[PBEsol] Bi₂STeI₂, Br(I) (site 2 of 2) in a sheet, substituted fraction x = 1/12 (remark: doubtful): ionization energy = 6.07 eV
[r²SCAN+SOC] IrRh₂Pt(11-20) surface [#166], 4.1 Å thick film (remark: doubtful: it includes the strain energy of another functional's geometry): surface energy = 2.60 J/m^2
[PBEsol] Pt2Sn3 [R-3c], (11-20) surface, 10.2 Å film: work function = 4.21 eV
[rVV10] TiPtTe₄ [#164], Al(Pt), substituted fraction x = 1/4: DOS near E_F (about ±0.4 eV) = 0.550 states/eV per atom
[DD-RSH-CAM] SnPtO₄ [#10], V(O)× (next to 2 Pt and 1 Sn), cell size N_atoms = 24: computed largest energy gap near the Fermi level = 1.908 eV, computed HOMO-LUMO gap = 1.908 eV
[HSE03] Ba₂Ag [#164], Cd(Ag), substituted fraction x = 1/9: DOS near E_F (about ±0.4 eV) = 1.013 states/eV per atom
[rVV10] Bi₃S₄ [#166], nanosheet, 2-layer stack (remark: doubtful): work function = 5.02 eV
[LDA] CaP₄ [#14]: electron band mass = 0.69 m₀
[r²SCAN-L] Ga₅Al₃As₆Sb₂ [#6], Sn(Sb) (next to 1 Al and 3 Ga), substituted fraction x = 1/4: computed largest energy gap near the Fermi level = 0.309 eV, computed HOMO-LUMO gap = 0.000 eV
[HSE06] Ti₄MoAl₃ [#8], Si(Al) (next to 4 Al, 2 Mo and 6 Ti), substituted fraction x = 1/15: DOS near E_F (about ±0.4 eV) = 0.546 states/eV per atom
[HSE06] Ca5Pt2 [C2/c], (001) surface, 7.5 Å film: computed band gap = 0.00 eV
[rev-vdW-DF2] SnPtSe₄ [#12], nanosheet, 2-layer stack: computed lowest direct band-gap energy E_dir = 0.772 eV
[HSEsol] RuAl3 [P42/mnm], (001) surface, 9.8 Å film (remark: doubtful: it includes the strain energy of another functional's geometry): surface energy = 2.35 J/m^2
[LDA] Cr2ZrS4, (001) film, about 11 Å thick (on the ordered crystal's own axes), with Se for the outermost S: work function = 4.88 eV
[HSE06] SrMnSb2 [P4/nmm], (101) surface, 4.1 Å film (remark: not the ground state): DOS near E_F (about ±0.2 eV) = 0.337 states/eV per atom, electron spin polarization in an energy window around E_F = -67.40 %, largest single-site spin moment (m_max) = 4.414 μ_B
[HSE06] In₃AlO₆ [#187]: computed lowest direct band-gap energy E_dir = 3.243 eV
[HSE12s+SOC] TiMo₃, thin (010)-oriented layer, t_film ≈ 9 Å, surface ∥ parent {110}_cubic, outermost Ti → Al: computed band gap = 0.00 eV
[optPBE-vdW] Mg4Zr3TiO12 [P-1] (remark: doubtful: it includes the strain energy of another functional's geometry): energy of mixing ΔE_mix (reference states: MgTiO₃ and MgZrO₃, both in space group Pnma) = 8.959 meV per atom
[MACE-MPA-0 (machine-learned potential)] Mg₃Y₃Au₂Ga [#189]: atomic volume = 23.1 Å³ per atom
[r²SCAN] YBr₃, nanosheet: lattice parameter a = 7.179 angstrom, vertical height h between the lowest and highest atoms = 3.199 angstrom
[HISS] Nb₂VAu₂ [#139]: DOS near E_F (about ±0.4 eV) = 0.513 states/eV per atom
[r²SCAN+D3(BJ)] SnTe₂ [#186], Al(Sn), substituted fraction x = 1/8: substitution energy E_sub = -0.38 eV
[PBEsol] TlF₃ [#62]: atomic volume = 12.6 Å³ per atom; vs expt.: volume 12.25 Å³/atom (diffraction)
[PBEsol] HfPtAl [#189], Co(Pt) (next to 3 Al and 6 Hf), substituted fraction x = 1/9: lattice parameter a = 7.107 angstrom, c-axis length = 3.481 angstrom, avg. dopant–NN distance (9 neighbors) = 2.666 angstrom, relative variation of the volume per atom = -1.529 %